Computed values

Calculations on Hf3SSe5 [R3] (+1% biaxial strain in the (0001) plane) with optB88-vdW yield a theoretical Eg (direct) of 1.367 eV. With GW (G₀W₀@LDA), we obtain for BaMg2Sb2 [P-3m1] a theoretical Eg (direct) of 2.028 eV. Calculations on HfZr2TiO8 [Cm] with PBE yield a min. O–1NN distance of 1.922 Å and a longest O bond length in the first coordination shell of 2.247 Å. Calculations on ScCu2 [I4/mmm] with PET-OMat-S (machine-learned potential) yield a volume per atom of 15.1 Å3/atom. Calculations on Zr2GeSiO8 [Cmm2] with PBE yield a ρ_calc of 5.213 g/cm³, a mean nearest-neighbour (NN) spacing of 1.890 Å, a unit-cell edge length a of 6.507 Å, a lattice parameter b of 6.558 Å, a unit-cell parameter c of 6.138 Å and an average of the 6 shortest interatomic distances from the Ge site of 1.951 Å. Calculations on SnSi2 [C2/m] (+2% uniaxial deformation along [001]) with MACE-MPA-0 (machine-learned potential) yield an E_strained − E_unstrained of 2.306 meV per atom and a uniaxial stress σ (positive in tension) of 1.476 GPa. Calculations on Cs2SnCdCl6 [P4/mmm] with PBEsol yield a volume per atom of 30.9 Å3/atom. Calculations on CoNi4Si10 [I4/m] (+1% biaxial strain in the (001) plane) with r2SCAN yield a unit-cell edge length a of 8.538 Å, a unit-cell parameter c of 5.297 Å, a ρ_calc of 4.942 g/cm³, a mean nearest-neighbour (NN) spacing of 2.312 Å, a min. Co–1NN distance of 2.310 Å and a longest Co bond length in the first coordination shell of 2.310 Å. Calculations on monoclinic ZrO2 with PBEsol yield a d_min(Zr–any atom) of 2.052 Å. With PBEsol, we obtain for vacancy-ordered double perovskite Rb2PdI6 a ΔHf of -0.97 eV atom⁻¹. With r2SCAN, we obtain for Zn4Hg2SeSTe4 [C2] a theoretical bandgap energy of 0.64 eV. Calculations on RbMnH3 [Pm-3m] with PBEsol yield a ΔHf of 0.07 eV atom⁻¹. With PET-OMat-S (machine-learned potential), we obtain for Co2VSi6 [P-3m1] a ΔHf of -0.32 eV atom⁻¹. Calculations on ε-Fe (-3% uniaxial deformation along [11-20]) with PBE (remark: doubtful) yield a unit-cell parameter c of 3.907 Å, a ρ_calc of 9.277 g/cm³, a mean nearest-neighbour (NN) spacing of 2.384 Å, a min. Fe–1NN distance of 2.384 Å, a longest Fe bond length in the first coordination shell of 2.455 Å and an avg. transverse strain εT of 0.688 %. In the lab, unstrained Fe (Im-3m) shows a density of 7.8 g/cm³ (99.98% pure). With vdW-DF2, we obtain for LiInO2 [P4/mmm] (under an applied pressure of 10 GPa) (remark: without LO-TO splitting) a maximum zone-center phonon frequency (no LO-TO splitting) of 663 1/cm. Calculations on SiO2 [I41/amd] with HSE06@PBE yield a theoretical bandgap energy of 7.86 eV. Measurements on SiO2 (quartz, P3121) find a band gap of 9.0 eV (approximate). With revPBE, we obtain for Fe6PtGe [P4/mmm] (remark: doubtful: it includes the strain energy of another functional's geometry) a ΔHf of -0.08 eV atom⁻¹. With PBE, we obtain for NbGe [Fm-3m] an elastic constant C44 of 22.31 GPa, a νH of 0.334, an isotropic aggregate VP of 5.294 km/s, a speed of sound (shear waves, polycrystal) of 2.641 km/s and a Debye temperature from elastic constants of 334.4 K. Calculations on TiSiO4 [P2] (+3% uniaxial strain along [001]) with PBEsol (remark: without LO-TO splitting) yield a maximum zone-center phonon frequency (no LO-TO splitting) of 1123 1/cm. Calculations on PbF2 [Fm-3m] with PET-MAD-S 1.6 (machine-learned potential) yield a ΔHf of -2.60 eV atom⁻¹. In the lab, PbF2 (Fm-3m) shows a formation enthalpy of -676.13 kJ/mol (beta). With rev-vdW-DF2, we obtain for Ge2Bi2Te5 [R3m] a volume per atom of 31.8 Å3/atom. Calculations on KLaTiNbO6 [F-43m] (under an applied pressure of 2.5 GPa) with PBEsol yield a mean density of states in a window of roughly ±0.2 eV centred on EF of 0.205 states/eV per atom. With PBE+D3(BJ), we obtain for AuInI4 [P-3m1] a ΔHf of -0.46 eV atom⁻¹. Calculations on AlTaO4 [C2/m] (-0.75% uniaxial deformation along [010]) with r2SCAN yield a volume per atom of 11.7 Å3/atom. Experimentally, unstrained AlTaO4 (C2/m) has a volume of 11.73 Å³/atom (diffraction). Calculations on double perovskite MgLa2TiO6 (biaxially strained by -1.5% in the (001) plane) with PBE yield a longest Ti bond length in the first coordination shell of 1.991 Å and a strain perpendicular to the (001) plane of 1.256 %. With HSE06@PBE, we obtain for In2SbCl [Pmn21] (+2% uniaxial deformation along [010]) a theoretical Eg (direct) of 0.812 eV. Calculations on Ru4Ir [Cm] (+3% uniaxial strain along [010], other dimensions held) with PBE yield a mean density of states in a window of roughly ±0.2 eV centred on EF of 0.820 states/eV per atom. With PBE, we obtain for Hf3TiO8 [Cmmm] (remark: doubtful) a hole effective mass (harmonic mean over directions) of 0.680 m_e. With vdW-DF-C09, we obtain for Mg3ZnO4 [C2/m] a theoretical Eg (direct) of 3.509 eV. Calculations on Ta2NbWMo2 [Cmm2] (+0.5% biaxial strain in the (100) plane) with PBEsol yield a volume per atom of 16.5 Å3/atom. With PBE+D3, we obtain for NaCl a theoretical bandgap energy of 5.07 eV. Measurements on NaCl (Fm-3m) find a band gap of 8.6 eV (NaCl structure). Calculations on Cr3Te4 [C2/m] with MACE-MPA-0 (machine-learned potential) yield a ΔHf of -0.21 eV atom⁻¹.